1. CaGaIrO6Sr (No. 8), +2% axial strain in the [001] direction: PBEsol volume 11.7 Å³ per atom
2. Fe6InSi (P-6m2): r2SCAN-L volume 12.6 Å³ per atom
3. V11Co (Immm), +1.2% uniaxial strain along [001]: PBEsol volume 12.6 Å³ per atom
4. HfPd2Se6 (C2/m), +1% biaxial strain in the (010) plane: rVV10 volume 24.3 Å³ per atom
5. TiCo4Ir3 (I4/mmm), at 9 GPa: mBEEF (remark: doubtful: it relaxed to a cell whose proportions differ from the given one's by over 8%) volume 12.3 Å³ per atom
6. Cd3S2Te3Zn2 (No. 44): PBEsol volume 27.6 Å³ per atom
7. AlCo2NbRu2 (No. 44): PET-OMat-S (machine-learned potential) volume 13.8 Å³ per atom
8. Fe3Hf4Mn (No. 123), at 4 gigapascals: r2SCAN volume 15.0 Å³ per atom
9. CuPt7 (No. 225), +2% axial strain in the [111] direction: PET-OMAD-S (machine-learned potential) volume 14.7 Å³ per atom; vs observed: unstrained CuPt7 (Fm-3m): volume 14.77 Å³/atom (diffraction)
10. GeN4Y2Zn (No. 121): r2SCAN volume 14.8 Å³ per atom
11. K4Pt2Te3Se (Cm), -0.8% biaxial strain in the (100) plane: PBEsol volume 30.3 Å³ per atom
12. MgY2 (No. 139): r2SCAN volume 29.7 Å³ per atom
13. VF5 (P4/n): HSE06+D3 volume 14.8 Å³ per atom; vs observed: VF5 (Pnma): volume 14.16 Å³/atom (diffraction)
14. C4Te6 (No. 14), at 8 gigapascals: r2SCAN+D3(BJ) volume 20.8 Å³ per atom
15. FeNi4Pt4Ru (No. 99): MACE-MPA-0 (machine-learned potential) volume 13.4 Å³ per atom
16. Al5B2P7 (No. 160): GFN1-xTB (tight binding) volume 18.8 Å³ per atom
17. Fe3PdSc4 (No. 65): r2SCAN volume 17.2 Å³ per atom
18. Co2Fe5Pd3 (No. 10): HSE06 volume 13.4 Å³ per atom
19. CaGe2Ni (No. 63): r2SCAN+rVV10 volume 18.0 Å³ per atom
20. Sr2ZrO2Se2 (I4/mmm): SevenNet-0 (machine-learned potential) volume 20.9 Å³ per atom
21. F8Na2U (No. 139), +1.2% biaxial strain parallel to (001): r2SCAN+D3(BJ)+SOC volume 14.3 Å³ per atom
22. Co4Sb3SnZr8 (No. 8): r2SCAN volume 19.8 Å³ per atom
23. Pt3S4Se4Ti (No. 156), at 1 gigapascals: rev-vdW-DF2 volume 19.5 Å³ per atom
24. HgMg4O5 (No. 12): r2SCAN volume 10.4 Å³ per atom
25. CsNa2RbSSe (No. 6): HSE06 volume 31.0 Å³ per atom
26. AlGaYZn2 (No. 129): PBEsol volume 17.7 Å³ per atom
27. AgHgIS (No. 51), +2.4% biaxial strain parallel to (001): PBEsol (remark: doubtful: it relaxed to a cell whose proportions differ from the given one's by over 8%) volume 28.6 Å³ per atom; vs observed: unstrained AgHgIS (Pmma): volume 29.06 Å³/atom (diffraction)
28. Ga3La2Pd4Si (No. 115): SevenNet-0 (machine-learned potential) volume 19.7 Å³ per atom
29. GeSe2 (No. 122), +0.8% biaxial strain parallel to (001): PBEsol volume 26.8 Å³ per atom
30. SrScAg2Ga2 (P-3m1), +0.75% uniaxial strain along [0001]: r2SCAN volume 22.3 Å³ per atom
31. CdHg3Te7Zn3 (No. 160), -2.4% biaxial strain parallel to (0001): r2SCAN volume 31.4 Å³ per atom
32. Ag3Al3Co2 (No. 123), at 7.5 gigapascals: PBEsol volume 13.3 Å³ per atom